C4H5N3O5 (space group #2), under 1 GPa
functional: rVV10
remark: doubtful
directionally averaged hole effective mass (harmonic mean): 3.180 mₑ

Sr3NiO4 (space group Pm-3m), on the lattice of Sr3PbO4
functional: TASK
directionally averaged hole effective mass (harmonic mean): 1.153 mₑ
maximum spin magnetic moment on a single atom: 1.692 μ_B

Bi2SrO4 (space group #12), -3% (100) biaxial strain, out-of-plane dimension fixed
functional: BLYP+D3
directionally averaged hole effective mass (harmonic mean): 1.657 mₑ

Ta3N5 (space group #63), under biaxial strain of +0.5% in the (100) plane
functional: r2SCAN
directionally averaged hole effective mass (harmonic mean): 0.549 mₑ
strain energy per atom: 0.669 meV atom⁻¹
mean in-plane stress σ∥ (positive = tensile): 1.859 GPa

AlAgGeS4 (space group #1)
functional: PBEsol
remark: doubtful: the gap is so narrow that the bands may be inverted
directionally averaged hole effective mass (harmonic mean): 1.068 mₑ

C20H14S2 (space group P21/c), at 3 GPa
functional: TASK
directionally averaged hole effective mass (harmonic mean): 1.928 mₑ

layered LiCrO2 (space group R-3m), +0.8% uniaxial strain along [0001]
functional: r2SCAN
remark: not the ground state
directionally averaged hole effective mass (harmonic mean): 3.534 mₑ
maximum spin magnetic moment on a single atom: 2.871 μ_B
strain energy per atom: 0.242 meV atom⁻¹
uniaxial tensile stress (negative in compression): 1.535 GPa
measured: unstrained LiCrO2 (R-3m): ordered moment 2.68 μB (for Cr, neutron diffraction)

As2S2Se (space group #160), +1% (0001) biaxial strain, out-of-plane dimension fixed
functional: rev-vdW-DF2
remark: doubtful
directionally averaged hole effective mass (harmonic mean): 0.369 mₑ

C26H16Te2 (space group #14)
functional: vdW-DF2
directionally averaged hole effective mass (harmonic mean): 2.020 mₑ

Zn3SeTe2 (space group C222), +1.5% biaxial strain in the (001) plane, other dimensions held
functional: PBEsol
remark: doubtful
directionally averaged hole effective mass (harmonic mean): 0.335 mₑ

CoCdSe2 (space group #115)
functional: r²SCAN+SOC
remark: not the ground state; doubtful: the gap is so narrow that the bands may be inverted
directionally averaged hole effective mass (harmonic mean): 0.344 mₑ

ordered Na0.5Li0.5ScS2 (space group #156), -4.5% (0001) biaxial strain, out-of-plane dimension fixed
functional: PBEsol
directionally averaged hole effective mass (harmonic mean): 0.447 mₑ
strain energy per atom: 42.06 meV atom⁻¹
mean in-plane stress σ∥ (positive = tensile): -8.684 GPa

PbRhHfLi (space group #216)
functional: LDA (VWN)
directionally averaged hole effective mass (harmonic mean): 0.560 mₑ

C7H3F2As (space group #11), under 2 GPa
functional: vdW-DF2
directionally averaged hole effective mass (harmonic mean): 2.278 mₑ

MgGe2ZnO4 (space group Pmm2)
functional: MGGAC
directionally averaged hole effective mass (harmonic mean): 0.465 mₑ

C8H18N2Te4 (space group C2/m), +0.75% biaxial strain in the (100) plane
functional: rVV10
remark: doubtful: the cell isn't fully relaxed
directionally averaged hole effective mass (harmonic mean): 1.171 mₑ
strain energy per atom: 0.091 meV atom⁻¹
mean in-plane stress σ∥ (positive = tensile): 0.062 GPa

Mg2NCl (space group R-3m)
functional: LDA
remark: doubtful
directionally averaged hole effective mass (harmonic mean): 0.651 mₑ

Nb6Ti7Li2O30 (space group #143), ε_[1-100] = -1.5%, uniaxial
functional: r2SCAN
remark: doubtful: the cell isn't fully relaxed
directionally averaged hole effective mass (harmonic mean): 3.446 mₑ
strain energy per atom: 1.289 meV atom⁻¹
uniaxial tensile stress (negative in compression): -2.454 GPa

Ga3Al2P4Sb (space group Imm2), +4.5% biaxial strain in the (001) plane, other dimensions held
functional: r2SCAN
directionally averaged hole effective mass (harmonic mean): 0.240 mₑ
strain energy per atom: 45.49 meV atom⁻¹
mean in-plane stress σ∥ (positive = tensile): 6.777 GPa

BiGaPd2Hf2 (space group #115)
functional: r2SCAN
remark: doubtful: the gap is so narrow that the bands may be inverted
directionally averaged hole effective mass (harmonic mean): 0.584 mₑ

SrHOI (space group #186)
functional: PBEsol
directionally averaged hole effective mass (harmonic mean): 0.804 mₑ

CuGaSi2O6 (space group R3)
functional: rSCAN
remark: doubtful
directionally averaged hole effective mass (harmonic mean): 4.692 mₑ

Pb4GeTe5 (space group #79)
functional: optB88-vdW
remark: doubtful
directionally averaged hole effective mass (harmonic mean): 0.169 mₑ

BiScO4 (space group #65), under 4 GPa
functional: r2SCAN
directionally averaged hole effective mass (harmonic mean): 1.610 mₑ

C2H8N6NiS2 (space group P21/c)
functional: LDA
remark: doubtful
directionally averaged hole effective mass (harmonic mean): 4.614 mₑ

MoBa3O6 (space group #12)
functional: PBEsol
directionally averaged hole effective mass (harmonic mean): 1.798 mₑ

Ca4Ti3O10 (space group I4/mmm), at 20 GPa
functional: PBEsol
directionally averaged hole effective mass (harmonic mean): 1.191 mₑ

ordered Sn0.5Ge0.5Si2N4 (space group #6), ε_[100] = -0.5%, uniaxial
functional: PBEsol
remark: doubtful
directionally averaged hole effective mass (harmonic mean): 1.476 mₑ

KVCl6 (space group F-43m), -1% uniaxial strain along [111]
functional: PBEsol
remark: doubtful
directionally averaged hole effective mass (harmonic mean): 1.491 mₑ

GaInAl4P4As2 (space group #8), uniaxially strained by +4.5% along [001], zero transverse strain
functional: PBEsol
directionally averaged hole effective mass (harmonic mean): 0.220 mₑ
strain energy per atom: 18.37 meV atom⁻¹
uniaxial tensile stress (negative in compression): 5.837 GPa

ordered ScIn0.5Ga0.5O3 (space group #146), ε_[11-20] = +1.5%, uniaxial
functional: PBEsol
remark: doubtful
directionally averaged hole effective mass (harmonic mean): 1.856 mₑ

IrLi2NaH6 (space group #164)
functional: r2SCAN
remark: doubtful: two programs disagree under PBEsol
directionally averaged hole effective mass (harmonic mean): 8.503 mₑ